Simulation summary

Al2Si2O7 [C2/c, monoclinic], temperature: 300 by HSE06 => highest principal lattice thermal conductivity at 300 K from the Peierls–Boltzmann equation with the HSE06 hybrid functional 24.19 W/m·K, isotropic average of κl at 300 K in the absence of isotopic disorder (HSE06 Boltzmann transport calculation) 22.06 W/m·K, 4ph share of the total scattering rate of heat-carrying phonons at 300 K (HSE06 phonon BTE) 7.7 %, phonon mean free path at 50% cumulative lattice thermal conductivity at 300 K (BTE, HSE06) 148.8 nm, a-axis lattice thermal conductivity at 300 K (BTE, HSE06) 21.52 W/m·K, bb component of the lattice thermal conductivity tensor at 300 K (BTE with HSE06 force constants) 20.29 W/m·K
ZnN2O2F4 [C2/m, monoclinic] by r2SCAN+rVV10 => density 3.20 g/cm3, energy above the lowest-energy combination of other phases 3 meV atom⁻¹, atomisation energy per atom 3.49 eV/atom
CsBa5Ta4Nb2O18 [Pmmm, orthorhombic] by PBEsol => V/N 13.5 Å^3/atom
CaCu4Cd2 [I4/mmm, tetragonal] by r2SCAN => V/N 16.9 Å^3/atom
Si2TeS [P1] by HSE06 => calculated energy band gap 1.08 eV
bilayer Ruddlesden–Popper La3Ni2O7 [Cmcm, orthorhombic] by r2SCAN+U (remark: the magnetic order is undecided) => site magnetic moment (max.) 1.43 μ_B, μ0M 0.23 T, absolute DOS spin polarization at EF 100 %, energy by which FM order is favored over the best competing order 0.0 meV per magnetic atom [experimental value: ordered moment = 0.66 μB (powder, for Ni, 4 K, muon spin rotation)]
Sr2CaTi3Pd6Sb6 [Fdd2, orthorhombic] by r2SCAN => density 7.07 g/cm3, energy above the lowest-energy combination of other phases 43 meV atom⁻¹, atomisation energy per atom 4.10 eV/atom
D03 Ta3W by r2SCAN => V/N 17.4 Å^3/atom